Computed values

* InLa$_2$Te [P4/mmm, no. 123]: r2SCAN+rVV10 formation enthalpy -1.2 eV per atom
* Al$_2$B$_4$AsP$_5$ [Cm, no. 8]: PET-OMat-S (machine-learned potential) polycrystalline longitudinal elastic wave velocity v$_l$ 8.548 km/s, isotropic aggregate V$_S$ 5.221 km/s, elastic Debye temperature θ$_D$ 697.3 K
* Cu2PtNi [Pmmm], on the lattice of Ru2PtNi: vdW-DF-C09 average Fermi velocity 2.499 10⁵ m/s, spin polarization near E$_F$ -21.45 %, highest spin magnetic moment among all atomic sites 0.150 Bohr magnetons
* lithium aluminum selenide [R-3m, no. 166]: r²SCAN m$_h$* (harmonic average over directions) 0.512 m0
* MoZr$_5$ [C2/m, no. 12], under biaxial strain of -1.2% in the (001) plane: r2SCAN+D3(BJ)-ATM atomic volume 21 Å³ per atom
* ordered Cd$_{0.5}$Zn$_{0.5}$Te [P3m1, no. 156]: GW (G₀W₀@HSE06) calculated direct gap E$_g$,dir 1.972 eV
* Ga$_2$CuAu$_4$Y [P4/mmm, no. 123]: r2SCAN+SOC formation enthalpy -0.4 eV per atom
* CuCsClBr [Cmcm, no. 63]: GGA-PBEsol (remark: doubtful) m$_h$* (harmonic average over directions) 2.846 m0
* ordered In$_{0.75}$Al$_{0.25}$P [R3m, no. 160], applied [11-20]–[0001] shear of +0.75%: HSE calculated direct gap E$_g$,dir 1.907 eV [measured: In0.75Al0.25P (alloy, P63mc): band gap 2.05 eV (nanostructure, 300 K, cathodoluminescence)]
* ZnMoN2 [P63mc], +1% biaxial strain in the (10-10) plane: r2SCAN+rVV10 electronic density of states near the Fermi level (within about 0.2 eV) 0.021 states/eV per atom, strain energy per atom 3.889 meV atom⁻¹, average of the two in-plane principal stresses (tension taken as positive) 5.859 GPa
* GaCd$_2$CuSe$_4$ [I-42m, no. 121], constrained to the CuHg$_2$GaSe$_4$ lattice: GGA-PBEsol (remark: doubtful: the gap is so narrow that the bands may be crossed or inverted) calculated electronic band gap 0.1 eV
* GaTiSi [Cmcm, no. 63], under biaxial strain of -1.2% in the (001) plane: r2SCAN+SOC atomic volume 15 Å³ per atom